[DFT-r2SCAN] rhombohedral Cd₅Be₃Se₆Te₂ (R3m): cell volume per atom = 26 A^3/atom
[rev-vdW-DF2] rhombohedral NbWS₃Se (R3m): cell volume per atom = 19 A^3/atom
[SevenNet-0 (machine-learned potential)] Y4SiPTeSe (P2/m): cell volume per atom = 26 A^3/atom
[DFT-HSE06] trigonal PtAg₃Au₃In₅ (P3m1): cell volume per atom = 22 A^3/atom
[PET-OMat-S (machine-learned potential)] tetragonal Pt₅NiAu₄ (P4/mmm): cell volume per atom = 16 A^3/atom
[DFT-r2SCAN] trigonal Sc₃As₂Se (P3̄m1): cell volume per atom = 21 A^3/atom
[PET-OMat-S (machine-learned potential)] monoclinic WZrSiGe₃ (C2): cell volume per atom = 16 A^3/atom
[DFT-PBEsol] rhombohedral Hf₂Co₃Fe (R3̄m): cell volume per atom = 13 A^3/atom
[PET-MAD-S 1.6 (machine-learned potential)] Pd5SnPb (P4/mmm): cell volume per atom = 18 A^3/atom
[DFT-PBEsol] orthorhombic PtSn₄ (Ccce): cell volume per atom = 23 A^3/atom; vs measured: volume 23.39 Å³/atom (diffraction)
[SevenNet-l3i5 (machine-learned potential)] Ta3Ni4 (I4/mmm): cell volume per atom = 14 A^3/atom
[MS-PBEl] Pb4SSe3 (R-3m): cell volume per atom = 29 A^3/atom
[DFT-PBEsol] tetragonal CrGa (I4₁/amd) (remark: not the ground state): cell volume per atom = 14 A^3/atom; vs measured: CrGa (R-3m): volume 13.78 Å³/atom (diffraction)
[rev-vdW-DF2] InSiTe3 (P-31m), +1% biaxial strain in the (0001) plane: cell volume per atom = 32 A^3/atom
[DFT-PBEsol] TiAu2 (I4/mmm), +1.5% biaxial strain in the (110) plane: cell volume per atom = 17 A^3/atom; vs measured: unstrained TiAu2 (I4/mmm): volume 16.74 Å³/atom (diffraction)
[DFT-r2SCAN] rhombohedral K₂InScI₆ (R3): cell volume per atom = 45 A^3/atom
[DFT (LDA)] trigonal NaHf₂Cl₆ (P3̄1m): cell volume per atom = 23 A^3/atom
[LAK] tetragonal ordered In₀.₂Sc₀.₈N (I4/m), biaxial ε_∥ = +1.5%, (001) plane: cell volume per atom = 12 A^3/atom
[r2SCAN+rVV10] trigonal W₃Se₂Te₄ (P3m1), uniaxial strain ∥ [11̄00]: -0.8%: cell volume per atom = 25 A^3/atom
[DFT-PBEsol] AgAlTiS4 (C2): cell volume per atom = 22 A^3/atom
[DFT-PBEsol] hexagonal UCoGe (P6₃/mmc): cell volume per atom = 16 A^3/atom
[DFT-PBEsol] rhombohedral MgAl₂O₄ (R3m), uniaxial strain ∥ [112̄0]: -2.4%: cell volume per atom = 9 A^3/atom; vs measured: unstrained MgAl2O4 (Fd-3m): volume 9.45 Å³/atom (diffraction)
[DFT (LDA)] orthorhombic InAl₂As₃ (Imm2), uniaxial strain ∥ [001]: -1%: cell volume per atom = 24 A^3/atom
[BEEF-vdW] tetragonal FeNi₄Zn₃ (P4/mmm), biaxial ε_∥ = +1%, (001) plane: cell volume per atom = 12 A^3/atom